Simulation summary

PtAuAl4 in P4/mmm was studied in SCAN+rVV10, where its mean density of states in a window of roughly ±0.4 eV centred on EF equals 0.351 states/eV per atom.
A 2D slab of PbZnTe2 in R3m (2L) was studied in HSE06+D3 (remark: doubtful), where its CBM depth below vacuum equals 4.14 eV.
Within DFT-PBEsol, a (100) slab of BaAlSiF in P4/nmm (film thickness 4.2 Å) is found to have an ionization energy of 3.77 eV.
Within r2SCAN+D3(BJ), a neutral vacant Ta site (Va_Ta) in TaSn3S2Se6 in P3m1 (periodic cell with 48 atoms) is found to have a mean density of states in a window of roughly ±0.4 eV centred on EF of 0.204 states/eV per atom.
Within r2SCAN+SOC, a (11-20) slab of La2PTe in R3m (film thickness 12.7 Å) is found to have a vacuum work function of 2.74 eV.
A (100) film of BaPd2Sb2 (about 7 Å thick) was studied in HSEsol, where its mean density of states in a window of roughly ±0.2 eV centred on EF equals 0.473 states/eV per atom.
Within DFT-PBEsol, a (110) slab of PtAg3Zn4 in P4/mmm (film thickness 10.2 Å) (remark: doubtful) is found to have a mean density of states in a window of roughly ±0.2 eV centred on EF of 0.370 states/eV per atom.
Within revPBE0, Mo substituting for Zn (site 1 of 3) in 6H-ZnS in P63mc (1 in 18) is found to have a calculated electronic gap between occupied and empty levels of 2.186 eV.
A (110) slab of Pd4Cu in I4/mmm (film thickness 7.7 Å) was studied in r2SCAN+D3(BJ), where its vacuum work function equals 5.06 eV.
Within DFT-r2SCAN, Pd substituting for Pt in Nb7Pt in R-3m (1 in 4) is found to have a mean density of states in a window of roughly ±0.4 eV centred on EF of 0.801 states/eV per atom.
Br replacing O (Br_O) in AgNCO in P21/m (1 out of 8) was studied in r2SCAN+D3(BJ), where its a-axis lattice constant equals 3.604 angstrom, its b lattice parameter equals 5.883 angstrom, its lattice parameter c equals 5.699 angstrom, its mean distance between the dopant and the closest atom equals 2.692 angstrom and its volume change per atom equals 3.338 %.
Within PET-OMAD-S (machine-learned potential), a (10-10) slab of Sc2Pd4ZnIn in R-3m (film thickness 5.2 Å) is found to have a surface energy γ of 1.39 J/m².
A (100) slab of CoAu2Zn5 in I4/mmm (film thickness 9.8 Å) was studied in DFT-PBEsol, where its vacuum work function equals 4.67 eV.
Co replacing Rh (Co_Rh) in Mg3Rh2PdIn3 in P-62m (1 out of 6) was studied in DFT-r2SCAN, where its a-axis lattice constant equals 7.552 angstrom, its lattice parameter c equals 3.224 angstrom, its ⟨d⟩ from the doped site to its 11 NNs equals 2.881 angstrom and its volume change per atom equals 0.034 %.
Within r2SCAN+SOC, a neutral Y interstitial (Y_i) in Y3Pd12Bi in P4/mmm (periodic cell with 32 atoms) is found to have a mean density of states in a window of roughly ±0.4 eV centred on EF of 0.289 states/eV per atom.
Within r2SCAN+SOC, ZrPd4Al3 in R-3m is found to have a mean density of states in a window of roughly ±0.4 eV centred on EF of 0.504 states/eV per atom.
PuCoC2 in Amm2 was studied in r2SCAN+SOC, where its mean density of states in a window of roughly ±0.2 eV centred on EF equals 0.628 states/eV per atom, its highest spin magnetic moment among all atomic sites equals 4.600 μ_B and its maximum absolute local orbital moment equals 1.555 μ_B.
A 2D slab of SnBr2 in P-3m1 (4L) was studied in DFT-HSE06, where its calculated electronic band gap equals 2.71 eV. Experiment gives bulk SnBr2 (Pnma) a band gap of 3.5 eV (single crystal, 300 K, optical absorption).
Within AM05, C replacing N (C_N) (site 1 of 8) in TiMo3N4 in P3m1 (12.5% C doping) is found to have a mean density of states in a window of roughly ±0.4 eV centred on EF of 0.404 states/eV per atom.
Within DFT (LDA), a neutral vacant F site (Va_F) (next to 6 F and 3 Y) in YF3 in P-3c1 (periodic cell with 24 atoms) is found to have a net spin magnetisation per cell of 1 μ_B and a highest spin magnetic moment among all atomic sites of 0.093 μ_B.
Within DFT-PBEsol, NaTaO3 in R3c is found to have a cell volume per atom of 11.9 Å³ per atom. When NaTaO3 (Pnma) is measured, the volume is 11.74 Å³/atom (diffraction).
ZrTa2C3 in C2/c was studied in DFT-PBEsol, where its formation energy from the elements equals -0.80 eV/atom.
The (010) surface of YSbS3 in P21/m (10.1 Å film) was studied in HISS, where its calculated electronic band gap equals 2.35 eV.
In replacing Pd (In_Pd) (next to 3 Ga and 6 La) in LaPdGa in P-62m (11.1% In doping) was studied in DFT-r2SCAN, where its a-axis lattice constant equals 7.328 angstrom, its lattice parameter c equals 4.287 angstrom, its ⟨d⟩ from the doped site to its 9 NNs equals 3.117 angstrom and its volume change per atom equals 2.086 %.
Within DFT-PBEsol, a (10-10) slab of Al5Si in P-62m (film thickness 4.2 Å) is found to have a surface energy γ of 1.11 J/m².
La3IrPt2 in C2/m was studied in PET-MAD-S 1.6 (machine-learned potential), where its incompressibility equals 84 GPa.
The (001) surface of CoPt in P4/nmm (14.4 Å film) was studied in DFT-r2SCAN, where its surface energy γ equals 1.84 J/m².
A (100)-cut slab of HfPtPd2 (thickness ≈ 10 Å, indexed as {110} in the underlying tetragonal cell, Cu substituted for the outermost Pd) was studied in HISS, where its calculated electronic band gap equals 0.00 eV.
Within DFT-PBEsol, a (110) slab of TiTa2NbC4 in P4/mmm (film thickness 4.4 Å) is found to have a mean density of states in a window of roughly ±0.2 eV centred on EF of 0.418 states/eV per atom.
Within DFT-PBEsol, a (110) slab of ScTi2Co3 in P4/mmm (film thickness 8.4 Å) is found to have a surface energy γ of 1.89 J/m².
Within r2SCAN+D3(BJ), a (110) slab of CdCN2 in I-42d (film thickness 3.4 Å) is found to have a CBM depth below vacuum of 2.69 eV.
Within DFT (LDA), Si replacing Al (Si_Al) (site 3 of 3) in ordered Ga0.5Al0.5As in P3m1 (1 out of 9) (remark: doubtful: it includes the strain energy of another functional's geometry) is found to have a substitutional energy of 1.78 eV.